Calculated properties

Task: estimate the r²SCAN+U result for WFeCa2O6 [#2].
Answer: volume 11.9 Å³ per atom

Q: What does r²SCAN+rVV10 give for K3I2Br [#71]?
A: The volume is 40.3 Å³ per atom.

Task: estimate the r²SCAN result for IrNiFe [#44].
Answer: volume 12.4 Å³ per atom

Task: estimate the r²SCAN result for Sc4GePTe2 [#10].
Answer: volume 22.6 Å³ per atom

Q: What does r²SCAN give for BaNi2Ge2 [Cmcm]?
A: The volume is 20.5 Å³ per atom.

Q: What does r²SCAN+rVV10 give for CrSAt [#59]?
A: The volume is 26.7 Å³ per atom.

Q: What does r²SCAN give for Pt2PdMg6 [#164]?
A: The volume is 17.1 Å³ per atom.

Q: What does r²SCAN give for Cu3Ni2Ba [#63]?
A: The volume is 16.5 Å³ per atom.

Q: What does r²SCAN+rVV10 give for C6H6N4Ni [#60]?
A: The volume is 9.6 Å³ per atom.
Experimentally, it has a volume of 9.98 Å³/atom (293 K, diffraction).

Q: What does r²SCAN+U give for Sr2FeHfO6 [C2/m]?
A: The volume is 12.6 Å³ per atom.

Task: estimate the r²SCAN result for Y6RuAg5 [Cmmm].
Answer: volume 23.1 Å³ per atom

Task: estimate the r²SCAN+rVV10 result for C20H12N2O2 [P-1].
Answer: volume 9.2 Å³ per atom
Experimentally, it has a volume of 9.65 Å³/atom (diffraction).